Calculated properties

At the SevenNet-0 (machine-learned potential) level, Ag2BaS2 in P-3m1, trigonal shows a volume of 25 Å3/atom. When Ag2BaS2 (P-3m1) is measured, the volume is 23.97 Å³/atom (diffraction). At the DFT-PBE level, gallium bismuthide (GaBi) in Pm-3m, cubic shows a density of states N(E) averaged over approximately EF ± 0.2 eV of 0.560 states/eV per atom.